[r²SCAN] Y2Pd3AuGe4 (space group P-4m2): mean Bader charge (Y) = 1.79 e, mean Bader charge (Pd) = -0.85 e, mean Bader charge (Au) = -0.84 e, mean Bader charge (Ge) = -0.05 e
[r²SCAN] K2BaHgF6 (space group P21/c): quadrupole coupling size (Ba) = 29.6 MHz, highest NQR line (Ba) = 14.9 MHz
[r2SCAN+rVV10] C3H5AgOS2 (space group P21/c, #14): elastic constant (C11) = 17.8 GPa, elastic constant (C12) = 11.1 GPa, elastic constant (C13) = 8.6 GPa, elastic constant (C22) = 32.3 GPa, elastic constant (C23) = 12.6 GPa, elastic constant (C33) = 25.4 GPa
[r²SCAN] In5Ga2Sn4 (space group P2/m): calculated band gap with spin-orbit coupling = 0.00 eV
[r2SCAN+U+rVV10] Fr3CoBr5 (space group I4/mcm): magnetisation = 0.098 T
[r2SCAN+U] Cr1 N1 O5 Ta2 (space group Pmn21, #31): magnetic moment = 0.0 μB per atom
[r²SCAN] La2Pd3PtSi4 (space group P-4m2): states at the Fermi level = 0.51 per eV per atom
[r2SCAN+rVV10] La4 Sb5 Sc1 (space group I4/mmm, #139): plasma frequency = 1.24 eV, rms Fermi velocity = 4.40 ×10⁵ m/s, resistivity times mean free path = 148 ×10⁻¹⁶ Ω m², lowest plasma frequency = 1.18 eV, highest plasma frequency = 1.35 eV, resistivity times mean free path along best axis = 132 ×10⁻¹⁶ Ω m²
[r²SCAN] Ti8InSb2 (space group C2/m): field gradient Vzz (In) = -5.19 ×10²¹ V/m², field gradient's asymmetry (In) = 0.80, quadrupole coupling size (In) = 96.8 MHz, highest NQR line (In) = 15.3 MHz, field gradient Vzz (Sb) = 4.11 ×10²¹ V/m², field gradient's asymmetry (Sb) = 0.33
[r2SCAN+rVV10] Cs2RbH3 (space group I4/mmm): electron density of states mass = 1.3 m_e, effective density of conduction states at 300 K = 3.9e+19 per cm³, distance to the next conduction band = 0.29 eV, hole mass = 0.89 m_e, hole density of states mass = 2.1 m_e, effective density of valence states at 300 K = 7.7e+19 per cm³
[r²SCAN] Ni7 Zn3 (space group C2/m, #12): electrons per atom (filled shells, Ni 3d) = 8.9, band centre from the Fermi level (filled shells, Ni 3d) = -1.82 eV, electrons per atom (filled shells, Zn 3d) = 10, band centre from the Fermi level (filled shells, Zn 3d) = -7.31 eV
[r²SCAN] B2 C1 Gd1 Rh2 (space group I4/mmm, #139): magnetic moment = 1.2 μB per atom
[r2SCAN+rVV10] Al1 Cs1 P2 S5 Se2 (space group C2, #5): electron mass (at 6° from [101]) = 0.33 m_e, electron mass (at 20° from [10−1]) = 3.7 m_e, electron mass (along b) = 4.3 m_e
[r2SCAN+rVV10] C2H10N2O6P2Zn2 (space group P21/c, #14): volume = 10 Å³ per atom; vs experiment: volume = 10.21 Å³/atom (298 K, diffraction)
[r²SCAN] Sc2PtAg (space group P4/mmm) (remark: metallic, and in good metals electrons carry most of the heat): bulk over shear modulus = 2.94, longitudinal sound speed = 4.34 km/s, transverse sound speed = 2.10 km/s, mean sound speed = 2.36 km/s, Debye temperature = 264 K, minimum lattice thermal conductivity = 0.67 W/(m K)
[r2SCAN+rVV10 shifted to the HSE06 gap] Cu1 K1 Rb4 Sb2 (space group R-3m, #166): refractive index at long wavelengths = 2.51, electronic permittivity = 6.30, refractive index at 589 nm = 3.40, birefringence at long wavelengths = 0.370, birefringence at 589 nm = 1.071, onset of direct absorption at 1 per μm = 2.04 eV
[r2SCAN+U] Rb2NiF6 (space group Fm-3m): electron effective mass = 5.20 electron masses
[r²SCAN] B2CS (space group I-42d): bulk over shear modulus = 0.98, longitudinal sound speed = 13.0 km/s, transverse sound speed = 8.52 km/s, mean sound speed = 9.33 km/s, Debye temperature = 1345 K, minimum lattice thermal conductivity = 3.9 W/(m K)
[r2SCAN with spin–orbit coupling] K4(CO3)2·3H2O (space group C2/c, #15): valence spin splitting = 0.00 meV, valence spin splitting coefficient α = 0.00 eV Å, conduction spin splitting = 0.00 meV, conduction spin splitting coefficient α = 0.00 eV Å
[r²SCAN] C15b ZrCu5: mean Bader charge (Zr) = 1.66 e, mean Bader charge (Cu) = -0.33 e
[r²SCAN] Al1 Au8 Mn2 (space group C2/m, #12): formation energy = -0.2 eV per atom
[r²SCAN] Al2 C1 Hf4 N1 (space group P-3m1, #164): states at the Fermi level = 0.37 per eV per atom
[r²SCAN] Mo3 Pd1 V4 (space group P4/mmm, #123): width of hyperbolic range = 0.00 eV, mean interband ε2 from 800 to 2500 nm = 82
[r²SCAN] Ge1 La2 Ni3 (space group P-6m2, #187): nearest neighbours (Ni–Ge) = 2.38 Å, nearest neighbours (Ni–Ni) = 2.38 Å, nearest neighbours (La–Ni) = 3.11 Å
[r2SCAN+rVV10] (H3O)Sc(H5O2)F5·2H2O (space group Pc, #7): electron effective mass = 4.20 electron masses
[r²SCAN] W4Cr5 (space group I4/mmm): mean Bader basin volume (W) = 16.8 Å³, mean Bader basin volume (Cr) = 11.9 Å³
[r²SCAN] Li4 Mg1 O8 Rh3 (space group R-3m, #166): field gradient Vzz (Mg) = 0.40 ×10²¹ V/m², field gradient's asymmetry (Mg) = 0.00, quadrupole coupling size (Mg) = 1.93 MHz, highest NQR line (Mg) = 0.579 MHz, field gradient Vzz (Rh) = -4.30 ×10²¹ V/m², field gradient's asymmetry (Rh) = 0.70
[r²SCAN] Ag8 Ga1 Zn4 (space group C2/m, #12): mean Bader charge (Ag) = -0.16 e, mean Bader charge (Zn) = 0.29 e, mean Bader charge (Ga) = 0.13 e
[HSE] C10H14N8O5 (space group Pmmn, #59): calculated least direct gap = 6.36 eV, calculated band gap with spin-orbit coupling = 6.35 eV
[r2SCAN+rVV10] Cl1 I1 Pd1 Te1 (space group P-1, #2): field gradient Vzz (Cl) = 21.0 ×10²¹ V/m², field gradient's asymmetry (Cl) = 0.17, quadrupole coupling size (Cl) = 41.5 MHz, highest NQR line (Cl) = 20.9 MHz
[r2SCAN with spin–orbit coupling] Pd3 Rb2 S6 Zr1 (space group Fmmm, #69): r2SCAN gap with the coupling = 1.42 eV
[r²SCAN] Ge1 V1 (space group P213, #198): states at the Fermi level = 0.46 per eV per atom